SevenNet-0 (machine-learned potential) run on O6Pb2SbTa (Amm2, orthorhombic) (remark: without LO-TO splitting) finished: highest optical phonon frequency at Γ = 805 cm⁻¹
GGA-PBEsol run on C2CuO6Sb (R-3, rhombohedral) finished: cell volume per atom = 11 Å3/atom
GGA-PBE run on AlBN2 (P-4m2, tetragonal), -2% biaxial strain parallel to (100) (remark: without LO-TO splitting) finished: highest optical phonon frequency at Γ = 953 cm⁻¹
GGA-PBE run on HfPdSi4 (Amm2), at 4 GPa finished: cell volume per atom = 15 Å3/atom
DFT-LDA run on AlF6LiZn (P312, trigonal) finished: CBM effective mass = 0.57 m_0
PBE+U run on AgBa2Co3O6 (Fmmm, orthorhombic) finished: formation energy = -1.7 eV per atom
DFT-LDA run on O5Ta2 (I4/mmm, tetragonal), 2.5 GPa finished: cell volume per atom = 18 Å3/atom [experimental value: O5Ta2 (Pmmm) at ambient pressure: volume = 12.73 Å³/atom (diffraction)]
SevenNet-l3i5 (machine-learned potential) run on Cu2S (Fm-3m) finished: B0 = 106 GPa